Simulation summary

Formula  Space group  Case  Theory  Remark  Result  experimental value
Pd  Fm-3m  -  revTPSS  -  a 3.879 Å  a = 3.88 Å
δ′-LiAl3  Pm-3m  -  B3LYP  -  orientation-averaged shear modulus G 35.4 GPa; Young's modulus (isotropic average) 88.3 GPa; Poisson coefficient ν in the isotropic approximation 0.246; elastic stiffness coefficient c11 139 GPa; elastic stiffness coefficient c12 17.6 GPa; elastic stiffness coefficient c13 17.6 GPa  -
hexagonal La2O3  P-3m1  -  optB86b-vdW, Reuss's bound, as under hydrostatic pressure  -  compression modulus 114 GPa  bulk modulus 102 GPa (powder, high-pressure X-ray diffraction)
rhombohedral TiF3  -  -  r2SCAN+D3  -  calculated lowest direct bandgap 0.45 eV  -
Cs2ZnGe3Se8  P212121  -  MS2  -  a 7.624 Å; lattice constant b 13.253 Å; c-axis lattice parameter 17.758 Å  a = 7.576, b = 12.619, c = 17.654 Å (293 K, diffraction, on the paper's own axes)
double perovskite La2MgTiO6  -  on the r2SCAN structure  r2SCAN with independent particles and HSE06's gap, at 589 nm  -  n 2.16; optical birefringence 0.0278  -
rock salt LiBr  -  -  PBEsol  -  formation energy per atom -1.56 eV atom⁻¹  formation enthalpy -83.9 kcal/mol, or -1.82 eV/atom (NaCl type, 298 K)
spinel CuRh2S4  -  -  r2SCAN+D3  -  formation energy per atom -0.58 eV atom⁻¹  -
scheelite-type ZrGeO4  -  -  PBEsol  -  a 4.867 Å; c-axis lattice parameter 10.537 Å  a = 4.87, c = 10.57 Å (scheelite type)
gillespite (BaFeSi4O10)  -  -  r2SCAN0  -  formation energy per atom -3.03 eV atom⁻¹  -
Ta4AlC3  P63/mmc  -  PBE  -  formation energy per atom -0.52 eV atom⁻¹  -
xenotime TmPO4  -  -  HSE06+D3  the highest of several in any direction  long-wavelength LO phonon frequency ωLO 1228 cm-1  -
Bi4GeTe7  P-3m1  -  vdW-DF-cx  -  volume per atom 32.5 Å^3/atom  -
forsterite (Mg2SiO4)  Pnma  -  optB86b-vdW  -  orientation-averaged shear modulus G 78.8 GPa; Young's modulus (isotropic average) 195 GPa; Poisson coefficient ν in the isotropic approximation 0.238; elastic stiffness coefficient c11 194 GPa; elastic stiffness coefficient c12 69.5 GPa; elastic stiffness coefficient c13 65.5 GPa  shear modulus 81 GPa (olivine, 298 K), Young's modulus 201 GPa (orthorhombic, polycrystal, 293 K, isotropic average from single-crystal data), Poisson's ratio 0.24 (olivine, single crystal, 298 K, Hill average from single-crystal elastic constants, ultrasonic pulse)
monoclinic WO2  -  -  HSEsol  -  W spin magnetic moment ms 0.00 Bohr magnetons  -
NdAlO3  R-3c  -  B3LYP  -  a 5.377 Å; c-axis lattice parameter 13.004 Å  a = 5.322, c = 12.929 Å (neutron powder diffraction)